First-principles data

Task: estimate the HSEsol result for Ga2B2N3Sb [R3m, no. 160].
Answer: density of states within about 0.2 eV of the Fermi level 0.103 states/eV per atom

Task: estimate the DFT (r2SCAN) result for rhombohedral BaTiO3 [R3m, no. 160] (15 GPa).
Answer: volume 11.9 Å³/atom
In the lab, BaTiO3 (R3m) at ambient pressure shows a volume of 12.83 Å³/atom (diffraction).

Task: estimate the DFT (PBEsol) result for Ta2Ti5 [I4/mmm].
Answer: calculated band gap 0.00 eV

Q: What does DFT-LDA give for Rb2NaInBr4 [P2/m, no. 10]?
A: The volume is 32.8 Å³/atom.